First-principles data

Ga9Mn3Y [C2/m], +1.5% uniaxial strain along [001] by r²SCAN (remark: doubtful) => volume 16.2 Å³ per atom
MgS2Sc [R-3m] by GGA-PBEsol => volume 17.2 Å³ per atom
AgGa5In [P4/mmm], -2.4% biaxial strain in the (110) plane by r²SCAN+SOC => volume 19.6 Å³ per atom
Ag4Pd2Ti [C2/m], -0.5% uniaxial strain along [010] by PET-OMat-S (machine-learned potential) => volume 16.7 Å³ per atom
AgPd8 [I4/mmm], +1.2% biaxial strain in the (001) plane by r²SCAN => volume 15.3 Å³ per atom
AlRhH6 [R-3m] by GGA-PBEsol => volume 6.6 Å³ per atom
Hf2NbTl [Cmcm] by GGA-PBEsol => volume 20.2 Å³ per atom
AlCuZr [Imma] by EAM (force field) => volume 16.4 Å³ per atom
Pb6CdSTe6 [R3m], +0.5% biaxial strain in the (0001) plane by GGA-PBEsol => volume 31.4 Å³ per atom
AlMg2Pd [P4/mmm], -1.2% uniaxial strain along [100] by MACE-MPA-0 (machine-learned potential) => volume 17.3 Å³ per atom
Pt7Ni4 [P-1], +2% biaxial strain in the (010) plane by PET-OMat-S (machine-learned potential) => volume 14.3 Å³ per atom
BrF6Li [R-3m] by r²SCAN => volume 16.0 Å³ per atom
Bi2O6Te [Aea2], +1.5% biaxial strain in the (001) plane by SevenNet-l3i5 (machine-learned potential) => volume 14.4 Å³ per atom
La4CuIn3 [P4/mmm] by PET-OMat-S (machine-learned potential) => volume 29.3 Å³ per atom
C3In5N [P63mc] by r²SCAN => volume 16.8 Å³ per atom
F6GaSnTl [P3] by LDA => volume 14.2 Å³ per atom
Heusler MnPd2Sn by OFR2 => volume 15.9 Å³ per atom [measured: volume = 16.25 Å³/atom (diffraction)]
Sc4PSeS2 [P2/m] by r²SCAN => volume 18.7 Å³ per atom
Cd2S3Sn [C2/c] by MACE-MPA-0 (machine-learned potential) => volume 22.3 Å³ per atom
monoclinic Cu2SiS3 [Cc], at 2.5 GPa by GGA-PBEsol => volume 16.6 Å³ per atom
IrMg2O6Zn [R3] by MACE-MPA-0 (machine-learned potential) => volume 11.0 Å³ per atom
fct CoPt, -0.75% biaxial strain in the (001) plane by MEAM (force field) => volume 13.4 Å³ per atom [measured: unstrained CoPt (P4/mmm): volume = 13.34 Å³/atom (diffraction)]
C3GaHf4 [P63/mmc] by GGA-PBEsol => volume 14.1 Å³ per atom
SrRh2S6 [P-31m] by GGA-PBEsol => volume 19.3 Å³ per atom